{"formula": "orthorhombic Sn3OS2", "sg": "Cmcm", "xc": "r²SCAN+rVV10", "volume per atom [Å³/atom]": 22.8}
{"formula": "orthorhombic rubidium monophosphide", "sg": "P212121", "xc": "r²SCAN", "volume per atom [Å³/atom]": 31.3}
{"formula": "trigonal aluminium arsenate", "sg": "P3121", "lab value": "volume 13.68 Å³/atom (diffraction)", "xc": "r²SCAN", "volume per atom [Å³/atom]": 13.7}
{"formula": "orthorhombic Sr2SnN", "sg": "Cmcm", "xc": "rev-vdW-DF2", "volume per atom [Å³/atom]": 25.4}
{"formula": "monoclinic PbBeSiO4", "sg": "Cc", "xc": "PBEsol", "volume per atom [Å³/atom]": 12.3}
{"formula": "wurtz-stannite Li2CdSiS4", "xc": "r²SCAN+rVV10", "volume per atom [Å³/atom]": 20.3}
{"formula": "hexagonal Ba2GaSiC6", "sg": "P-6m2", "xc": "PBEsol", "volume per atom [Å³/atom]": 16.2}
{"formula": "SbSeCl", "sg": "C2/m", "xc": "r²SCAN+D4", "volume per atom [Å³/atom]": 28.0}
{"formula": "beta-antimony(III,V) oxide", "lab value": "volume 12.66 Å³/atom (diffraction)", "xc": "r²SCAN", "volume per atom [Å³/atom]": 12.9}
{"formula": "rhombohedral tungstic oxide", "sg": "R3", "lab value": "WO3 (P21/c): volume 13.24 Å³/atom (diffraction)", "xc": "r²SCAN", "volume per atom [Å³/atom]": 17.0}
{"formula": "orthorhombic magnesium hydroxide fluoride", "sg": "Pmn21", "lab value": "Mg(OH)F (Pnma): volume 9.10 Å³/atom (diffraction)", "xc": "HSE06", "volume per atom [Å³/atom]": 8.8}
{"formula": "NaSnP", "sg": "P63mc", "xc": "r²SCAN", "volume per atom [Å³/atom]": 26.3}
{"formula": "cubic CsCd13", "sg": "Fm-3c", "xc": "r²SCAN", "volume per atom [Å³/atom]": 24.2}
{"formula": "Cs2Lu3Zn5Ge5", "sg": "P3m1", "xc": "r²SCAN", "volume per atom [Å³/atom]": 23.9}
{"formula": "tetragonal Rb2GeBr2Cl2", "sg": "I4/mmm", "xc": "r²SCAN+rVV10", "volume per atom [Å³/atom]": 34.2}
{"formula": "hexagonal BeB2C2", "sg": "P63/mmc", "xc": "r²SCAN", "volume per atom [Å³/atom]": 7.8}
{"formula": "KTlWO4", "sg": "P-1", "xc": "r²SCAN+rVV10", "volume per atom [Å³/atom]": 18.2}
{"formula": "tetragonal MgCdGeSe4", "sg": "I-4", "xc": "r²SCAN", "volume per atom [Å³/atom]": 26.8}
{"formula": "cubic ScPd2Ge", "sg": "Fm-3m", "xc": "r²SCAN", "volume per atom [Å³/atom]": 16.0}
{"formula": "hexagonal SrAgAs", "sg": "P63/mmc", "lab value": "volume 24.55 Å³/atom (diffraction)", "xc": "r²SCAN", "volume per atom [Å³/atom]": 24.9}
{"formula": "monoclinic KZn2ScTe4", "sg": "C2/m", "xc": "r²SCAN", "volume per atom [Å³/atom]": 32.2}
{"formula": "cubic Cd3Sc2Ge3O12", "sg": "Ia-3d", "lab value": "volume 12.08 Å³/atom (diffraction)", "xc": "r²SCAN", "volume per atom [Å³/atom]": 12.1}
{"formula": "tetragonal LiCa2CuBi4", "sg": "P-4m2", "xc": "r²SCAN+rVV10", "volume per atom [Å³/atom]": 25.9}
{"formula": "CaSiH6", "sg": "R-3m", "xc": "r²SCAN+rVV10", "volume per atom [Å³/atom]": 8.5}
{"formula": "rhombohedral MoBe4C3", "sg": "R-3m", "xc": "r²SCAN", "volume per atom [Å³/atom]": 7.6}
{"formula": "trigonal CaMg5Sb4", "sg": "P-3m1", "xc": "r²SCAN+rVV10", "volume per atom [Å³/atom]": 27.0}
{"formula": "Li3Tc2Si4", "sg": "P-3m1", "xc": "PBEsol", "volume per atom [Å³/atom]": 13.3}
{"formula": "trigonal Cd5Zr2S4Cl10", "sg": "P-3m1", "xc": "HSE06+D3", "volume per atom [Å³/atom]": 23.4}
{"formula": "LaSn2", "sg": "Cmmm", "xc": "PBE", "volume per atom [Å³/atom]": 29.4}
{"formula": "cubic Sc5Al3O12", "sg": "Ia-3d", "xc": "r²SCAN", "volume per atom [Å³/atom]": 10.8}
{"formula": "orthorhombic NaLaGeSe4", "sg": "Ama2", "xc": "r²SCAN+rVV10", "volume per atom [Å³/atom]": 26.5}
{"formula": "monoclinic AgGaCl5", "sg": "C2", "xc": "r²SCAN+rVV10", "volume per atom [Å³/atom]": 23.9}